First-principles data

r2SCAN+rVV10 predicts that RbB$_2$F$_7$ in Imm2 has a calculated band gap of 8.49 eV. DFT (r2SCAN) predicts that NaPt$_2$Bi$_3$ in R3m has a volume of 25.0 Å³/atom. DFT (r2SCAN) gives gamma′-divanadium pentoxide a volume of 13.0 Å³/atom. In experiments on V2O5 (Pmmn), the volume is 12.65 Å³/atom (diffraction). DFT (PBE) predicts that ScIn$_2$Sn$_2$ in Cmmm (wavelength: 300, thickness: 10) has a chroma C* of 3, a share of sunlight that a flat surface absorbs of 23 %, a transmittance of daylight through a film 10 nm thick of 16 %, a width of the hyperbolic range of photon energy of 0.00 eV and a contrast of the reflectance between polarisations at 300 nm of 5 points. r2SCAN+rVV10 predicts that Li$_4$Ge$_4$Te$_3$Se$_3$ in Cm has a net moment of 0.00 μB/atom. DD-RSH-CAM with spin-orbit coupling predicts that Zn2GaAsTe2 in Imm2 has a calculated band gap of 1.57 eV. DFT (r2SCAN) gives AlOF in Pmn21 a volume of 9.3 Å³/atom. r2SCAN, for one domain at 0 K predicts that Li$_3$IBr$_2$ in Cmc2$_1$ has a size of the longitudinal piezoelectric coefficient d along c of 15.8 pC/N.